When vysotskite (PdS) (P4$_{2}$/m) (gap: own, wavelength: 365, period: 100, width: 30, height: 150) is calculated with r²SCAN, with independent particles, the film's refractive index n at 365 nm is 2.49 and the film's extinction coefficient k at 365 nm is 2.43. We ran HSEsol on ordered Cd$_{0.75}$Zn$_{0.25}$Te (P$\bar{4}$3m) (remark: without LO-TO splitting) and found that its highest zone-center phonon is 168 cm-1. When Zn$_{3}$TeSe$_{2}$ (Cc) is calculated with hybrid DFT (HSE06), the formation energy is -0.78 eV/atom. We ran r²SCAN+D4 on NO$_{3}$Br (P2$_{1}$2$_{1}$2$_{1}$) and found that its magnetic moment is 0.00 μB/atom. When CsMgI$_{3}$ (P6$_{3}$/mmc) is calculated with r²SCAN+rVV10, the formation energy is -1.48 eV/atom. We ran DFT (r2SCAN) on Nb$_{4}$NiGe (P4/mcc) and found that its calculated band gap is 0.00 eV. When In5Te6 (C2/m) is calculated with Eliashberg theory (on r²SCAN's linear response, with PBEsol's spin-orbit correction), the product of λ and the phonons' mean square energy in r2SCAN, with any correction for spin-orbit coupling is 47 meV² and the logarithmic mean energy of the phonons that couple is 8.8 meV. When Bi$_{2}$Te$_{3}$ (C2/m) is calculated with r²SCAN+rVV10, the volume is 34.7 Å³/atom. Experiment gives Bi2Te3 (R-3m) a volume of 33.95 Å³/atom (diffraction).